At the HSE level, a sheet of WTe2 (P-6m2) (3 layers) shows a calculated band gap of 1.39 eV. When WTe2 (6-layer polytype, Pmn21) is measured, the band gap is 0.03 eV (film, doped, 2 layers, 10 K, ARPES). At the r²SCAN level, a Cu substitutional on Rh (Cu_Rh) in Pd7Rh (Fm-3m) (1 in 4) (remark: doubtful: a missing or small moment may come from starting with too little spin, or none) shows a total spin moment m_s of the cell of 0.050 Bohr magnetons and a maximum atom-resolved spin moment of 0.005 Bohr magnetons. At the LDA level, neutral antisite In on the As sublattice (In_As) (next to 4 Ga) in As3Ga2In4P3 (P-4m2) (24-atom cell) (remark: doubtful) shows a total spin moment m_s of the cell of 0.086 Bohr magnetons. At the GGA-PBEsol level, As2AuCuK4 (C2/m) shows a hole eff. mass (directional harmonic avg.) of 1.651 m0, a G_Hill of 11.57 GPa, a Young's modulus E in the Hill approximation of 29.83 GPa, a Hill-averaged Poisson ratio of 0.289, a longitudinal acoustic velocity (polycrystalline average) of 3.034 km/s and an aggregate shear-wave velocity V_S of 1.652 km/s. At the HSE level, Hf3TiBi2P2 (P3m1) (remark: doubtful: it includes the strain energy of another functional's geometry) shows a heat of formation of -0.92 eV/atom. According to r²SCAN, Cu7In6(10-11) (R-3m) (8.9 Å film) has a density of states within about 0.2 eV of the Fermi energy of 0.287 states/eV per atom. At the r²SCAN level, the (110) surface of AuAg (Pmma) (12.2 Å film) shows an average nearest-neighbor distance of 2.830 Å, a film thickness (nucleus to nucleus) of 10.91 Å and a shortest interatomic distance of 2.784 Å. According to HSE, the (10-10) surface of Mg3TiRh4 (R-3m) (5.0 Å film) (remark: doubtful: it includes the strain energy of another functional's geometry) has a surface energy of 2.02 J m-2. According to MACE-MPA-0 (machine-learned potential), Tl2AlGaSe4 (I-42m) has a highest Gamma-point phonon wavenumber of the calculated cell of 332.2 1/cm. At the r²SCAN level, MoNb10W (C2/m) (remark: doubtful: it includes the strain energy of another functional's geometry) shows an E_mix (ref. Nb5Mo and Nb5W, both P-3m1) of -0.375 meV/atom. According to LDA+U, F8Ni2Pt(001) (C2/m) (12.5 Å film) (remark: not the ground state) has a calculated band gap of 1.98 eV. At the r²SCAN level, a neutral Se monovacancy (V_Se) (site 2 of 2) in PS3Se4Y8 (R-3m) (32-atom cell, from the pure elements) shows a defect formation enthalpy ΔH_f of 4.29 eV.